{"formula": "In2GeTe", "sg": "I-42d", "case": "(110) slab", "xc": "r2SCAN+rVV10", "surface energy σ [J/m^2]": 0.56}
{"formula": "LaGaWO6", "sg": "P21/c", "xc": "DFT-r2SCAN", "ρ_calc [g cm⁻³]": 7.30, "energy above the convex hull of competing phases [meV/atom]": 35, "E_coh [eV atom⁻¹]": 6.27}
{"formula": "cubic boron phosphide", "xc": "derived from diffusion Monte Carlo on cohesion (with LDA's fixed nodes) and from the RPA on formation and cohesion (on r2SCAN's orbitals)", "amount by which the random phase approximation underestimates the cohesive energy [eV atom⁻¹]": 0.19}
{"formula": "ordered PdSe0.5S0.5", "sg": "Ama2", "xc": "r2SCAN+rVV10", "ρ_calc [g cm⁻³]": 7.27, "energy above the convex hull of competing phases [meV/atom]": 3, "E_coh [eV atom⁻¹]": 4.09}
{"formula": "V3AsO8", "sg": "P-421m", "xc": "r2SCAN+U", "magnetic moment [μB per atom]": 0.07}
{"formula": "NaCu3MnTeO6", "sg": "C2", "xc": "r2SCAN+U", "magnetic moment [μB per atom]": 0.00}
{"formula": "Li2Sc3Cr3O6(CO3)4", "sg": "P-1", "xc": "DFT-HSE06", "remark": "the magnetic order is undecided", "maximum atomic magnetic moment μ_max [μ_B]": 2.38, "saturation magnetization [T]": 0.00, "FM stabilisation energy against the most favourable competing order [meV per magnetic atom]": -99}
{"formula": "AuSn5Ge", "sg": "P63/mmc", "xc": "DFT-r2SCAN", "computed E_gap [eV]": 0.00}
{"formula": "Ba4MnFeTa2O12", "sg": "P42/mmc", "xc": "DFT-r2SCAN", "bulk modulus K [GPa]": 161}
{"formula": "MnFeO2(OH)", "sg": "Cmc21", "xc": "r2SCAN+U+rVV10", "maximum atomic magnetic moment μ_max [μ_B]": 4.17, "saturation magnetization [T]": 0.00, "FM stabilisation energy against the most favourable competing order [meV per magnetic atom]": -126}
{"formula": "LaTaTcO6", "sg": "F-43m", "xc": "r2SCANh", "formation enthalpy [eV atom⁻¹]": -2.82}
{"formula": "Bi2S2O9", "sg": "C2", "xc": "the learned potential PET-MAD, at its own relaxed structure and not DFT's", "volume V after geometry optimisation with a machine-learned force field [Å³/atom]": 15.84, "formation energy ΔEf with structures relaxed and evaluated by a machine-learned interatomic potential [eV atom⁻¹]": -1.446, "ΔE_MLIP vs. competing phases (all phases MLIP-relaxed) [meV/atom]": 38, "observed": "Bi2S2O9 (P-1): volume 13.49 Å³/atom (diffraction)"}
{"formula": "K4FeTe3", "sg": "Cc", "xc": "DFT-r2SCAN", "magnetic moment [μB per atom]": 0.00}
{"formula": "Tl2NiGeO5", "sg": "P1", "xc": "r2SCAN+U", "remark": "the magnetic order is undecided", "maximum atomic magnetic moment μ_max [μ_B]": 1.71, "saturation magnetization [T]": 0.05, "absolute spin polarisation at the Fermi level [%]": 68, "FM stabilisation energy against the most favourable competing order [meV per magnetic atom]": -1}
{"formula": "SrNdMnRuO6", "sg": "P21", "xc": "r2SCAN+U", "bulk modulus K [GPa]": 163}
{"formula": "ThFe2SiC", "sg": "Cmcm", "xc": "DFT-r2SCAN", "ρ_calc [g cm⁻³]": 8.57, "energy above the convex hull of competing phases [meV/atom]": -35, "E_coh [eV atom⁻¹]": 5.94, "DOS at EF [per eV per atom]": 0.14}
{"formula": "CsBC2O6", "sg": "I-42d", "xc": "DFT-HSE06", "computed lowest direct bandgap [eV]": 7.26}
{"formula": "NiScSe", "sg": "I4/mmm", "xc": "r2SCAN+rVV10", "ρ_calc [g cm⁻³]": 5.15, "energy above the convex hull of competing phases [meV/atom]": 262, "E_coh [eV atom⁻¹]": 4.97}
{"formula": "scandium(III) selenide", "sg": "Immm", "xc": "r2SCAN+rVV10", "atomic volume [Å³/atom]": 24.1}
{"formula": "BaOs2O6", "sg": "P4/m", "xc": "DFT-r2SCAN", "atomic volume [Å³/atom]": 12.9}
{"formula": "manganese tetrafluoride", "sg": "I41md", "xc": "r2SCAN+U", "magnetic moment [μB per atom]": 0.60}
{"formula": "ThMnFeAl2", "sg": "I-4m2", "xc": "DFT-r2SCAN", "ρ_calc [g cm⁻³]": 6.87, "energy above the convex hull of competing phases [meV/atom]": 146, "E_coh [eV atom⁻¹]": 4.39, "DOS at EF [per eV per atom]": 0.51}
{"formula": "BeB4O6(OH)2", "sg": "P21", "xc": "DFT-r2SCAN", "bulk modulus K [GPa]": 139}
{"formula": "Li2Fe3Al3Zr2Ti2O18", "sg": "P321", "xc": "DFT-r2SCAN", "formation enthalpy [eV atom⁻¹]": -2.83}
{"formula": "lanthanum borate", "sg": "Pnma", "xc": "DFT-r2SCAN", "high-frequency dielectric constant ε∞ (r2SCAN)": 3.58}
{"formula": "BaTa3Zn5", "sg": "P-3m1", "xc": "DFT-r2SCAN", "atomic volume [Å³/atom]": 21.4}
{"formula": "Mg3ScAlN4", "sg": "Pna21", "xc": "DFT-r2SCAN", "formation enthalpy [eV atom⁻¹]": -1.29}
{"formula": "LiCa2Mn2P3", "sg": "Cmcm", "xc": "DFT-r2SCAN", "atomic volume [Å³/atom]": 19.4}
{"formula": "Pd2InF7", "sg": "C2221", "xc": "DFT-r2SCAN", "formation enthalpy [eV atom⁻¹]": -1.94}
{"formula": "Mg3PN", "sg": "R-3c", "xc": "DFT-r2SCAN", "magnetic moment [μB per atom]": 0.00}
{"formula": "Li2MnRh2O5", "sg": "P3m1", "xc": "r2SCAN+U", "stabilisation energy of the lowest-energy order found (collinear or non-collinear) with respect to the candidate's own magnetic order [meV per magnetic atom]": 18.3, "energy gain of noncollinear order at fixed geometry [meV per magnetic atom]": 27.5, "∠(Si, Sj) for the closest spins that are neither parallel nor antiparallel [deg]": 120, "energy lowering from the most stable collinear to a non-collinear spin structure [meV per magnetic atom]": 18.3, "stabilisation energy of non-coplanar magnetic order with respect to the lowest-energy planar or collinear order [meV per magnetic atom]": 0.0, "EFM − E_min (minimum over collinear and non-collinear orders) [meV per magnetic atom]": 222}
{"formula": "Ba3IrO5", "sg": "C2/c", "xc": "r2SCAN+rVV10", "ρ_calc [g cm⁻³]": 7.59, "energy above the convex hull of competing phases [meV/atom]": 3, "E_coh [eV atom⁻¹]": 5.52}